Computed values

According to PET-OMAD-S (machine-learned potential), AlCuCoTi [P4mm] (+1% [100] uniaxial strain, lateral dimensions fixed) has an elastic strain energy of 0.776 meV/atom and a uniaxial stress (tension positive) of 1.921 GPa. According to PBE+D3(BJ), 2H-WSe₂ [P6₃/mmc] (-1.2% [0001] uniaxial strain) has a static k value of 14. Measurements on unstrained WSe2 (P63/mmc) find a static permittivity of 16 (in the basal plane). At the r2SCAN level, fcc Co shows a Debye temperature ΘD from the average sound velocity of 527.4 K. Experimentally, it has a Debye temperature of 410 K (cubic). At the LDA level, Al₄P₂AsSb [P4̄2m] shows a volume per atom of 22 Å3/atom. According to PBEsol, Ag5CuBi2 [Pmm2] has a volume per atom of 19 Å3/atom. According to SevenNet-0 (machine-learned potential), TlNiTi [P6̄2m] (remark: doubtful: it relaxed to a cell whose proportions differ from the given one's by over 8%) has a volume per atom of 17 Å3/atom. According to PET-OMat-S (machine-learned potential), SnRh₂V [I4/mmm] has a volume per atom of 15 Å3/atom. As measured, it has a volume of 15.04 Å³/atom (diffraction). According to r2SCAN, MoZrCN [P3m1] (+3% [0001] uniaxial strain) has a mean strain normal to the load axis of -1.445 %.